First-principles data

Task: estimate the G0W0@HSE06 result for Ga2Al4O9 [P-3c1, trigonal].
Answer: minimum direct G0W0 band gap (HSE06 starting point) 8.29 eV and excess of the smallest direct quasiparticle bandgap over the fundamental one in one-shot GW from HSE06 0.05 eV

Q: What does G0W0@HSE06 give for LaNb7O12 [P21/c, monoclinic]?
A: The minimum direct G0W0 band gap (HSE06 starting point) is 1.17 eV and the excess of the smallest direct quasiparticle bandgap over the fundamental one in one-shot GW from HSE06 is 0.00 eV.

Q: What does G0W0@HSE06 give for Ga2GeS [I-42d, tetragonal]?
A: The minimum direct G0W0 band gap (HSE06 starting point) is 1.79 eV and the excess of the smallest direct quasiparticle bandgap over the fundamental one in one-shot GW from HSE06 is 0.00 eV.

Q: What does G0W0@HSE06 give for CsBa2Al2F11 [I4/mmm, tetragonal]?
A: The minimum direct G0W0 band gap (HSE06 starting point) is 12.44 eV and the excess of the smallest direct quasiparticle bandgap over the fundamental one in one-shot GW from HSE06 is 0.11 eV.

Q: What does G0W0@HSE06 give for NaCuO2 [C2/m]?
A: The minimum direct G0W0 band gap (HSE06 starting point) is 3.63 eV and the excess of the smallest direct quasiparticle bandgap over the fundamental one in one-shot GW from HSE06 is 0.41 eV.

Q: What does G0W0@HSE06 give for Tl2Sr2O5 [Ima2, orthorhombic] (start: HSE06)?
A: The minimum direct G0W0 band gap (HSE06 starting point) is 0.91 eV and the excess of the smallest direct quasiparticle bandgap over the fundamental one in one-shot GW from HSE06 is 0.00 eV.

Q: What does G0W0@HSE06 give for chalcopyrite silver gallium selenide [I-42d, tetragonal] (start: HSE06)?
A: The minimum direct G0W0 band gap (HSE06 starting point) is 1.77 eV and the excess of the smallest direct quasiparticle bandgap over the fundamental one in one-shot GW from HSE06 is 0.00 eV.
When AgGaSe2 (I-42d) is measured, the band gap is 1.7 eV (optical absorption edge).

Task: estimate the G0W0@HSE06 result for ZnAlSbTe [Pmm2].
Answer: minimum direct G0W0 band gap (HSE06 starting point) 1.91 eV and excess of the smallest direct quasiparticle bandgap over the fundamental one in one-shot GW from HSE06 0.19 eV